First-principles data

With PET-OMat-S (machine-learned potential), we obtain for titanium niobium carbide (Ti3Nb2C4) (space group No. 12) a modulus of rigidity (Hill average) of 129.9 GPa, a VRH Young's modulus of 322.0 GPa, an isotropic Poisson ratio (VRH) of 0.239, a longitudinal sound velocity vl (polycrystalline) of 7.996 km s⁻¹, a speed of sound (shear waves, polycrystal) of 4.680 km s⁻¹ and a Debye temperature from elastic constants of 679.7 K. Calculations on lithium palladium bromide (Li2PdBr6) (space group No. 148) with rev-vdW-DF2 yield a mean atomic volume of 24.6 Å3/atom. Calculations on NaLaAg2Cl6 (space group R3) (at 6 GPa) with DFT-r2SCAN yield a mean atomic volume of 22.9 Å3/atom. With TASK, we obtain for ordered Mg0.25Cd0.25Hg0.5Te (space group No. 156) a conduction-band effective mass of 0.07 m_e. With DFT-r2SCAN, we obtain for cadmium strontium rhodium oxide (CdSr2RhO5) (space group No. 71) (-1.5% biaxial strain in the (001) plane) a mean atomic volume of 13.9 Å3/atom. Calculations on Sr2Ir (space group C2/m) with DFT (LDA) yield a mean atomic volume of 28.9 Å3/atom. Calculations on Sb2Te3 (space group No. 167) (-1% uniaxial strain along [1-100]) with DFT-r2SCAN (remark: doubtful: the cells may differ in a second way, such as a distortion that only some of them made, so their differences needn't come from the stated change) yield a minimum first-shell coordination distance d_min of Sb of 2.872 Å. Calculations on Ag3HfRh8 intermetallic (space group No. 156) with DFT-r2SCAN yield a mean atomic volume of 15.7 Å3/atom. With DFT-HSE06, we obtain for elpasolite Cs2NaYbF6 a density of 5.185 g/cc, an average nearest-neighbor distance of 2.367 Å, a lattice parameter a of 9.035 Å and an average F-site bond length (2 nearest neighbors) of 2.259 Å. Measurements on Cs2NaYbF6 (Fm-3m) find a = 9.016 Å (powder X-ray diffraction). Calculations on ZrNiGa intermetallic (space group No. 194) with DFT-PBEsol yield an elastic stiffness constant C33 of 132.3 GPa, an elastic stiffness constant C44 of 66.08 GPa, an isotropic Poisson ratio (VRH) of 0.336, a longitudinal sound velocity vl (polycrystalline) of 5.166 km s⁻¹, a speed of sound (shear waves, polycrystal) of 2.569 km s⁻¹ and a Debye temperature from elastic constants of 344.6 K. With DFT-PBEsol, we obtain for wurtzite-stannite Cu2CdGeS4 (space group No. 31) (-0.5% biaxial strain in the (010) plane) a strain energy per atom of 0.455 meV per atom and an average in-plane stress (tensile positive) of -0.662 GPa. With DFT-PBEsol, we obtain for calcium vanadium selenide (CaV2Se4) (space group No. 62) a computed energy band gap of 0.00 eV. With DFT-r2SCAN, we obtain for C10H6Cl2N2S2 (space group No. 2) a computed direct gap Eg,dir of 2.817 eV. Calculations on molybdenum nickel arsenide (MoNi9As2) (space group No. 123) with MN12-L yield a mean density of states in a window of roughly ±0.4 eV centred on EF of 0.973 states/eV per atom. Calculations on ordered PbMg2S0.5Se2.5 (space group No. 156) with DFT-HSE06 yield a mean atomic volume of 29.3 Å3/atom. With GFN1-xTB (tight binding), we obtain for cobalt silicide (Co3Si) (space group No. 194) a mean atomic volume of 10.5 Å3/atom. With DFT-r2SCAN, we obtain for YPd4Cu2In (space group R-3m) an E_form of -0.50 eV/atom. Calculations on titanium selenide (TiSe) (space group No. 62) with DFT-PBEsol yield a mean atomic volume of 16.9 Å3/atom. In the lab, TiSe (Pnma) shows a volume of 17.56 Å³/atom (diffraction). Calculations on calcium silver tin arsenide (Ca3Ag2Sn2As4) (space group No. 164) with DFT (LDA) yield a mean density of states in a window of roughly ±0.4 eV centred on EF of 0.142 states/eV per atom. With WC, we obtain for MgAgAs-type HfNiSn a mean atomic volume of 18.4 Å3/atom. Experimentally, it has a volume of 18.76 Å³/atom (diffraction). With DFT-PBEsol, we obtain for zinc gallium selenide (Zn3Ga2Se6) (space group No. 146) (-1% biaxial strain in the (10-10) plane) a mean atomic volume of 23.1 Å3/atom. With r²SCAN+D3(BJ), we obtain for tungsten molybdenum titanium selenide (WMo2TiSe8) (space group No. 156) (+2.4% uniaxial strain along [11-20]) a mean atomic volume of 21.1 Å3/atom. Calculations on Li9Mg2GeO3 (space group No. 164) with MACE-MPA-0 (machine-learned potential) yield a mean atomic volume of 13.8 Å3/atom. Calculations on SnH7N3O3 (space group P21/c) with DFT-r2SCAN (remark: doubtful) yield a conduction-band effective mass of 4.17 m_e.